First-principles data

Compound; Symmetry; System; Method; Result; experiment
tetragonal lanthanum vanadate; I41/amd, tetragonal; -; DSH; "calculated widest gap near the Fermi level 6.303 eV; calculated gap between filled and empty levels 6.303 eV"; LaVO4 (monoclinic monazite, P21/c): band gap 3.4 eV (powder, 300 K, diffuse reflectance)
rock salt strontium polonide(0 0 1); -; 10.1 Å thick layer; PBEsol+SOC; ionization energy 3.73 eV; -